Ba3Mg2Zn (P4/mmm), gallium atom occupying a zinc lattice site (Ga_Zn), 1 in 4 | r2SCAN | lattice constant a: 4.191 Å | lattice constant c: 13.31 Å | mean distance from the doped site to its 8 nearest neighbours: 3.530 Å | change in volume per atom: -0.008 %
HP-clinoenstatite MgSiO3, carbon atom occupying an oxygen lattice site (C_O) (4-fold site), 4.17% C | HSE06 | lattice constant a: 9.580 Å | lattice constant b: 8.876 Å | lattice constant c: 5.012 Å | mean distance from the doped site to its nearest neighbour: 1.787 Å | change in volume per atom: 1.952 %
2H-ScCuO2 (P6_3/mmc), sulfur atom occupying an oxygen lattice site (S_O), 1 in 16 | r2SCAN | lattice constant a: 3.245 Å | lattice constant c: 11.37 Å | mean distance from the doped site to its nearest neighbour: 2.108 Å | change in volume per atom: 1.744 %
Ga5PSb4 (I-4) | r2SCAN | lattice constant a: 9.461 Å | lattice constant c: 5.992 Å
half-Heusler TiPtGe (F-43m), molybdenum atom occupying a germanium lattice site (Mo_Ge), 25% Mo | r2SCAN | lattice constant a: 6.009 Å | mean distance from the doped site to its 4 nearest neighbours: 2.592 Å | change in volume per atom: 3.172 %
YSc5AlN7 (Cm) | r2SCAN | lattice constant a: 13.93 Å | lattice constant b: 3.186 Å | lattice constant c: 7.821 Å
SrMg2PtGe (I4mm), silver atom occupying a magnesium lattice site (Ag_Mg), 1 in 10 | r2SCAN | lattice constant a: 4.441 Å | lattice constant c: 11.32 Å | mean distance from the doped site to its 8 nearest neighbours: 2.939 Å | change in volume per atom: -0.642 %
Nb3B4 (Immm) | r2SCAN | lattice constant a: 3.145 Å | lattice constant b: 3.302 Å | lattice constant c: 14.10 Å | density: 7.304 g/cm³ | mean distance to the nearest neighbour: 2.071 Å | shortest distance between two atoms: 1.811 Å [measured: a = 3.137, b = 3.305, c = 14.82 Å (diffraction, on the paper's own axes), density = 7.3 g/cm³]
MgYRh2Sn2 (C2/m) | r2SCAN | lattice constant a: 7.696 Å | lattice constant b: 4.449 Å | lattice constant c: 7.036 Å | density: 7.670 g/cm³ | mean distance to the nearest neighbour: 2.758 Å | mean distance from Sn to its 4 nearest neighbours: 2.669 Å
Nb3Si2 (P4/mbm), tin atom occupying a silicon lattice site (Sn_Si), 1 in 12 | r2SCAN | lattice constant a: 6.782 Å | lattice constant c: 3.525 Å | mean distance from the doped site to its 9 nearest neighbours: 2.754 Å | change in volume per atom: 2.092 %
Cu3PS4 (Pmn21), I substituting for S (site 2 of 3), 12.5% I | r2SCAN | lattice constant a: 7.306 Å | lattice constant b: 6.395 Å | lattice constant c: 6.306 Å | mean distance from the doped site to its 4 nearest neighbours: 2.669 Å | change in volume per atom: 7.391 %
HfTiTe4 (P2/m) | r²SCAN+D3(BJ) | lattice constant a: 6.638 Å | lattice constant b: 3.877 Å | lattice constant c: 6.728 Å | density: 7.066 g/cm³ | mean distance to the nearest neighbour: 2.801 Å | β of the conventional cell: 90.07 ° [measured: c = 6.578 Å (X-ray diffraction, on the paper's own axes)]
cubic Laves phase TiCo2, platinum atom occupying a cobalt lattice site (Pt_Co), 1 in 16 | r2SCAN | lattice constant a: 6.632 Å | mean distance from the doped site to its 6 nearest neighbours: 2.437 Å | change in volume per atom: 2.445 %
Sb2Se2Te (R-3m), magnesium atom occupying an antimony lattice site (Mg_Sb), 1 in 14 | rVV10 | lattice constant a: 4.196 Å | lattice constant c: 29.36 Å | mean distance from the doped site to its 6 nearest neighbours: 2.942 Å | change in volume per atom: -1.500 %
Au3Bi5Sb (P31m) | PBEsol | lattice constant a: 6.773 Å | lattice constant c: 5.902 Å | density: 12.45 g/cm³ | mean distance to the nearest neighbour: 2.865 Å | shortest distance between two atoms: 2.789 Å
ZrPt2Si2 (Fmmm) | r2SCAN (remark: doubtful: the cells may differ in a second way, such as a distortion that only some of them made, so their differences needn't come from the stated change) | lattice constant a: 5.522 Å | lattice constant b: 5.807 Å | lattice constant c: 10.04 Å
Ir5Co9 (P3m1) | PBEsol | lattice constant a: 2.615 Å | lattice constant c: 28.36 Å
Co2Ni2Ge3Si5 (Cm), iron atom occupying a cobalt lattice site (Fe_Co) (next to 4 Ge and 4 Si), 25% Fe | r2SCAN | lattice constant a: 12.84 Å | lattice constant b: 3.842 Å | lattice constant c: 6.658 Å | mean distance from the doped site to its 8 nearest neighbours: 2.348 Å | change in volume per atom: 0.031 %
RhPt2Pd8 (C2/m) | r2SCAN | lattice constant a: 14.11 Å | lattice constant b: 3.895 Å | lattice constant c: 6.153 Å | density: 13.66 g/cm³ | mean distance to the nearest neighbour: 2.737 Å | β of the conventional cell: 104.8 °
Cs3CoH6 (Fm-3m) | HSE06 | lattice constant a: 8.948 Å | density: 4.298 g/cm³ | mean distance to the nearest neighbour: 2.038 Å | shortest distance between two atoms: 1.573 Å
A15 Mo3Ir, gallium atom occupying an iridium lattice site (Ga_Ir), 1 in 8 | r2SCAN | lattice constant a: 4.964 Å | mean distance from the doped site to its 12 nearest neighbours: 2.750 Å | change in volume per atom: -0.229 %
ordered Zr0.5Ti0.5O2 (P2/c) | PBEsol | lattice constant a: 4.899 Å | lattice constant b: 5.123 Å | lattice constant c: 5.044 Å | density: 5.380 g/cm³ | mean distance to the nearest neighbour: 1.927 Å | β of the conventional cell: 97.92 ° [measured: Zr0.5Ti0.5O2 (orthorhombic, Pbcn): density = 5.15 g/cm³ (theoretical density from unit cell)]
Sr2Bi2O2Se3 (C2/m), phosphorus atom occupying a selenium lattice site (P_Se) (10-fold site), 1 in 9 | r2SCAN | lattice constant a: 13.58 Å | lattice constant b: 4.073 Å | lattice constant c: 9.582 Å | mean distance from the doped site to its 10 nearest neighbours: 3.178 Å | change in volume per atom: -1.282 %
In3Ga3PSb5 (Pmm2) | r2SCAN | lattice constant a: 4.392 Å | lattice constant b: 13.27 Å | lattice constant c: 6.244 Å